Simulation summary

Si4GeSn3 in Cmm2, orthorhombic (+3% (001) biaxial strain) was studied in GFN1-xTB (tight binding), where its minimum optical phonon frequency ω_min at the Γ point (imaginary modes negative) equals 20.45 cm⁻¹.
2H-WS2 in P63/mmc (+2.25% shear strain between [0001] and [1-100]) was studied in optB88-vdW, where its minimum optical phonon frequency ω_min at the Γ point (imaginary modes negative) equals 23.96 cm⁻¹.
Within HISS, SrAl2S4 in I422, tetragonal (at the lattice parameters of BaAl2S4) (remark: without LO-TO splitting) is found to have a highest-frequency Γ mode without LO–TO splitting of 525 cm⁻¹.
CdZn5STe5 in Cm, monoclinic was studied in HSE06, where its average volume per atom equals 28.3 Å³/atom.
SnCd2SSe2 in P3m1 was studied in PBEsol, where its elastic stiffness c33 equals 96.00 GPa, its elastic stiffness c44 equals 33.85 GPa, its VRH Poisson's ratio equals 0.315, its polycrystalline P-wave velocity equals 4.054 km s⁻¹, its transverse sound velocity vt of the polycrystalline aggregate equals 2.105 km s⁻¹ and its θD from the mean sound velocity equals 247.8 K.
Within AM05, Ta2V4CN2 in C2 (on the lattice of Ta2Nb4CN2) is found to have a DOS within ~0.2 eV of EF of 0.619 states/eV per atom.
Zn5S2Se2Te in R3m, rhombohedral was studied in PBEsol (remark: without LO-TO splitting), where its highest-frequency Γ mode without LO–TO splitting equals 327 cm⁻¹.
Within PET-OMat-S (machine-learned potential), TaV2Si6 in C222, orthorhombic is found to have an average volume per atom of 13.5 Å³/atom.
Within HSE06, Cd3ZnO4 in Cmmm, orthorhombic is found to have a theoretical direct band gap of 0.890 eV. Experiment gives Cd3ZnO4 (alloy, Fm-3m) an optical gap of 2.8 eV.
LaPdP in I4_1md, tetragonal was studied in PBEsol, where its minimum optical phonon frequency ω_min at the Γ point (imaginary modes negative) equals 75.93 cm⁻¹.
Sc3Rh2 in P-3m1, trigonal (at the lattice parameters of Sc3Pt2) was studied in r2SCAN, where its theoretical bandgap equals 0.00 eV.
Within r2SCAN, MgTiNi4 in F-43m, cubic (at the lattice parameters of MgHfNi4) is found to have a mean NN distance of 2.531 Å and an average distance from the Ti site to its 16 nearest neighbors of 2.841 Å.
ilmenite-type NaNbO3 was studied in r2SCAN, where its cell parameter a equals 5.342 Å, its length of lattice vector c equals 15.54 Å, its crystallographic density Dx equals 4.251 g/cm³, its mean NN distance equals 1.983 Å, its shortest center-to-vertex distance in the O coordination polyhedron equals 1.890 Å and its d_max from O to its first coordination shell equals 1.890 Å. As measured, it has a = 5.343, c = 15.649 Å (time-of-flight powder neutron diffraction). As measured, NaNbO3 (Pbcm) has a density of 4.57 g/cm³ (theoretical (X-ray) density).
Within PBEsol, TiRhSn in P6_3/mmc, hexagonal is found to have a DOS within ~0.2 eV of EF of 0.687 states/eV per atom, a G_Hill of 51.36 GPa, an E_VRH of 139.9 GPa, an elastic stiffness c11 of 281.5 GPa, an elastic stiffness c12 of 163.3 GPa and an elastic stiffness c13 of 94.87 GPa.
Pd2AuIn4 in C2/m, monoclinic ([010], [001] shear strain component = +3%) was studied in MACE-MPA-0 (machine-learned potential), where its minimum optical phonon frequency ω_min at the Γ point (imaginary modes negative) equals 50.36 cm⁻¹.
Cs2MgSnTe4 in I-42m, tetragonal was studied in PET-OMat-S (machine-learned potential), where its heat of formation equals -0.78 eV per atom.